Simulation summary

Compound, Symmetry, System, Method, Remark, Result, experimental value
rutile (TiO2), -, -, DFT (PBEsol), -, average volume per atom 10.4 Å³/atom, volume 10.40 Å³/atom (diffraction)
BeTe, F-43m, "Se substituting for Te, 1 in 16", PBE0@PBE, -, calculated maximum gap around the Fermi energy 3.318 eV; calculated occupied-unoccupied gap 3.318 eV, "undoped BeTe (zinc blende, F-43m): band gap 2.8 eV (300 K, indirect, optical reflection)"
Ga1 In1 S1 Te1, C2, -, DFT (PBE), -, average volume per atom 29.8 Å³/atom, -
magnesium mercury fluoride (MgHgF4), Cmmm, biaxially strained by -0.8% in the (100) plane (tetragonal {110}), PBE+D3(BJ), -, calculated maximum gap around the Fermi energy 2.111 eV; calculated occupied-unoccupied gap 2.111 eV, -
GeSiO4, I-4, "neutral Si vacancy, 30-atom cell, from the pure elements", DFT (PBEsol), -, ΔEf 12.08 eV, -
magnesium zinc oxide (MgZnO2), I2_12_12_1, "Ga_{Zn}, -1% (100) epitaxial strain, dopant fraction 1/8", SevenNet-l3i5 (machine-learned potential), -, substitution energy E_sub -0.30 eV, -
rock-salt PbTe, Fm-3m, -, DFT (PBE), -, B0 38 GPa, "bulk modulus 41.3 GPa (cubic, from elastic constants)"
CaMgO4, P21/c, -, DFT (PBEsol), -, cell parameter a 5.106 Å; cell parameter along the b axis 5.014 Å; cell length c 5.168 Å; calculated density 3.222 g/cm^3; average nearest-neighbour interatomic distance 1.713 Å; β (conventional cell) 91.05 degrees, -
C6 Si5 Sn1, P3m1, "N_{C} (site 3 of 6), 5.56% N doping", GFN1-xTB (tight binding), -, calculated maximum gap around the Fermi energy 1.613 eV; calculated occupied-unoccupied gap 0.000 eV, -
Ti3VCo8Sn4 intermetallic, Pm-3m, -, MACE-MPA-0 (machine-learned potential), -, B0 170 GPa, -
Ge2SbGaTe5, P3m1, "Pb substituting for Sb, 1 in 4", r2SCAN+rVV10, -, DOS within ~0.4 eV of EF 0.291 states/eV per atom, -
hafnium titanium oxide (HfTiO4), P2/c, "(001) facet, 5.0 Å thin film", DFT (PBE), doubtful: it includes the strain energy of another functional's geometry, surface energy σ 1.04 J/m², -
wurtzite GaSb, -, "(10-10) facet, 11.2 Å thin film", DFT (PBEsol), -, calculated bandgap energy 0.37 eV, "GaSb (P63mc): band gap 0.84 eV (nanostructure, monochromated valence EELS onset)"
gallium aluminum nitride (GaAl3N4), P3m1, "(11-20) facet, 6.3 Å thin film", DFT (PBEsol), -, surface energy σ 2.26 J/m², -
Mn3Co2Ni7 intermetallic, P2/m, "neutral V_{Ni} (site 5 of 5), supercell size: 24 atoms", DFT (PBEsol), -, DOS within ~0.4 eV of EF 1.389 states/eV per atom; DOS spin polarization near EF 19.33 %; total magnetization of the cell 25.97 μB; largest local magnetic moment (spin contribution) 2.854 μB, -
Bi1 I1 Se1, Pnma, -, PBE+D3(BJ), -, cell parameter a 8.648 Å; cell parameter along the b axis 4.206 Å; cell length c 10.52 Å, "a = 8.697, b = 4.221, c = 10.574 Å (293 K, diffraction, on the paper's own axes)"
Hf1 S1 Se1, P3m1, "neutral V_{Hf}, 27-atom simulation cell, with respect to the elemental phases", MACE-MPA-0 (machine-learned potential), doubtful: it includes the strain energy of another functional's geometry, ΔEf 7.03 eV, -
ZnSnO3, C2/m, -, MACE-MPA-0 (machine-learned potential), -, B0 77 GPa, -
As1 Bi4 Br1 Se1 Te3, Cm, -, PBE+D3(BJ), -, ΔE_mix vs. C2/m Bi4AsTe4Br and C2/m Bi4AsSe4Br 5.605 meV/atom, -
Au1 Sb1 Te2, R3m, -, PBE+D3(BJ), -, DOS within ~0.4 eV of EF 0.586 states/eV per atom, -
Ge1 Li4 O6 Si1, Cm, "(010) facet, 4.7 Å thin film", WC, -, E_vac − E_VBM 5.85 eV, -
Cr1 Si1 Te3, R-3, "sheet, 2-layer", rev-vdW-DF2, -, cleaving energy 0.32 J/m², -
PtNi2, P21/m, "(010) surface, 5.3 Å film", DFT (PBE), -, E_vac − EF 4.82 eV, -
As3 Ga4 Sb1, Pmm2, -, rSCAN, -, mh* (harmonic average over directions) 0.089 m_e, -
hafnium titanium carbide (HfTiC2), R-3m, "neutral V_{Hf}, 28-atom simulation cell, with respect to the elemental phases", MACE-MPA-0 (machine-learned potential), -, ΔEf 7.51 eV, -
CuPt-ordered Ga2PAs, -, "neutral V_{P}, 28-atom simulation cell, with respect to the elemental phases", DFT (PBEsol), -, ΔEf 3.47 eV, -
Ge, -, "(110) facet, film thickness: 10.1 Å, termination: H", DFT (PBE), -, surface formation energy with respect to the bulk and H2 molecules 0.380 J/m², -
Ba1 O6 Sr1 Ti1 Zr1, F-43m, -, r2SCAN meta-GGA, doubtful: the cell and its end members may not have kept one structure, ΔE_mix vs. Fm-3m Ba2ZrTiO6 and Fm-3m Sr2ZrTiO6 4.893 meV/atom, -
Ag4 Na4 S1 Se2 Te1, I4mm, -, DFT-LDA, -, B0 45 GPa, -
rock-salt AgCl, Fm-3m, "(110) facet, 3.8 Å thin film", r2SCAN+rVV10, -, CBM depth below vacuum 4.11 eV, AgCl (Fm-3m): electron affinity 3 eV
β-GaS, -, "sheet, 1-layer slab", HSE06 hybrid DFT, -, calculated bandgap energy 3.36 eV, "GaS (hexagonal layered, P63/mmc): optical gap 3.02 eV (few layers, film, 2 layers, UV-visible absorption spectroscopy)"
Li8 O1 S3, Pm-3m, -, HSE06+D3(BJ)-ATM, -, calculated bandgap energy 4.08 eV, -